Computed values

Experimentally, Ba0.5Sr0.5TiO3 (alloy, Pm-3m) has an optical gap of 3.05 eV (film, spin-coated at 5500 rpm on Si, annealed at 850 C, Tauc plot from reflectance). According to BLYP, BST50 (BaSrTi₂O₆) (Fm-3m) (+2.4% biaxial strain in the (110) plane, other dimensions held) has a theoretical bandgap of 1.73 eV.
According to HSE06@PBE, In3Ga5Se6S2 (P3m1) (+1% biaxial strain in the (0001) plane) has a theoretical bandgap of 1.27 eV.
According to PBE, Ru₂NbTi (P4/mmm) (+2% biaxial strain in the (001) plane, other dimensions held) has a theoretical bandgap of 0.00 eV.
Measurements on unstrained Mo (Im-3m) find a band gap of 0 eV (a metal, no gap). At the PBE level, Mo (Im-3m) (-1.2% uniaxial strain along [111]) shows a theoretical bandgap of 0.00 eV.
Experiment gives unstrained CaTe (Fm-3m) an optical gap of 4.1 eV. According to PBEsol, rock salt calcium telluride (-1% uniaxial strain along [001]) has a theoretical bandgap of 1.33 eV.
At the PBE+U level, NaNiO2 (P-1) shows a theoretical bandgap of 0.57 eV.
At the PBE level, Ru₄GeSi₃ (R3) (+1.2% uniaxial strain along [0001]) shows a theoretical bandgap of 0.18 eV.
Experiment gives unstrained BAs (cubic (zinc blende), F-43m) a band gap of 1.82 eV (single crystal, 300 K, UV-visible absorption). At the GFN1-xTB (tight binding) level, boron arsenide (BAs) (P6₃/mmc) (+4.5% uniaxial strain along [11-20], other dimensions held) shows a theoretical bandgap of 0.00 eV.
At the PBE level, MoW₂O₉ (P4/mmm) (at 7.5 GPa) shows a theoretical bandgap of 0.00 eV.
According to HSE06, Sn₂Sc₂O₇ (Fd-3m) has a theoretical bandgap of 4.44 eV.
At the r²SCAN level, W₄Ta₃ (R3) shows a theoretical bandgap of 0.00 eV.
According to PBEsol, CsCNS (Pnma) (+2.4% shear strain between [010] and [001]) has a theoretical bandgap of 4.17 eV.
At the PBEsol level, Ru₄GeSi (P-6m2) (on the lattice of Ni4GeSi) shows a theoretical bandgap of 0.00 eV.
According to HSE06@PBE, Ga₂InYO₆ (R3) has a theoretical bandgap of 3.67 eV.
According to HSE06@PBE, Pb₂RbO₆I (Fm-3m) has a theoretical bandgap of 3.41 eV.
According to SCAN, ZnSiN2 (P3m1) has a theoretical bandgap of 1.06 eV.
At the GLLB-SC level, TiPb₃F₁₀ (Pmmm) shows a theoretical bandgap of 3.29 eV.
In experiments on unstrained Sb2Se3 (Pnma), the band gap is 1.2 eV (300 K). At the HSE06@PBE level, antimony selenide (Sb₂Se₃) (Pnma) (+3% uniaxial strain along [010], other dimensions held) shows a theoretical bandgap of 1.16 eV.
At the HSE06@PBE level, Hf₃GeO₈ (Pmmm) shows a theoretical bandgap of 3.37 eV.
At the r²SCAN level, ZrHf₃O₈ (P-42m) (+2.4% biaxial strain in the (001) plane) shows a theoretical bandgap of 4.48 eV.
According to PBE+D3, Al₂InAs₃ (Imm2) has a theoretical bandgap of 0.87 eV.
At the PBEsol level, ScNaCs₂F₆ (Fm-3m) (on the lattice of Cs2NaMnF6) shows a theoretical bandgap of 7.01 eV.
According to TPSS, WMoO6 (P4/n) (+1% biaxial strain in the (001) plane) (remark: doubtful) has a theoretical bandgap of 0.21 eV.
At the HSE06@PBE level, GaInS₂ (P-6m2) (+2.25% biaxial strain in the (0001) plane) shows a theoretical bandgap of 1.35 eV.
According to GW (G0W0@PBE), β-sodium disulfide (P6₃/mmc) (at 2 GPa) has a theoretical bandgap of 2.93 eV.
At the HSE06@PBE level, phenacite-type germanium nitride (-0.5% biaxial strain in the (0001) plane) shows a theoretical bandgap of 3.25 eV.
According to GW (G0W0@PBE), In2TeSe (P63mc) has a theoretical bandgap of 0.63 eV.
According to PBE, Pb₃SnSSe₂Te (Fmm2) has a theoretical bandgap of 0.00 eV.
In the lab, unstrained PbCl2 (orthorhombic, Pnma) shows a band gap of 4.88 eV (298 K). At the PBE0@PBE level, cotunnite (lead chloride) (Pnma) (+4.5% biaxial strain in the (001) plane, other dimensions held) shows a theoretical bandgap of 5.37 eV.
According to r²SCAN+rVV10, InGa₅N₆ (P3m1) (-0.5% biaxial strain in the (0001) plane) has a theoretical bandgap of 1.16 eV.
Experimentally, LaNbO4 (C2/c) has an optical gap of 4.35 eV (from a fit that allows for excitons, at an unstated temperature, by diffuse reflectance, on a powder). According to HSEsol, lanthanum niobate (LaNbO₄) (P-4m2) has a theoretical bandgap of 2.74 eV.
When MgSiO3 (enstatite, Pbca) is measured, the band gap is 8.8 eV (300 K, normal-incidence specular reflectance). At the r²SCAN level, akimotoite (MgSiO3) (R-3) shows a theoretical bandgap of 7.10 eV.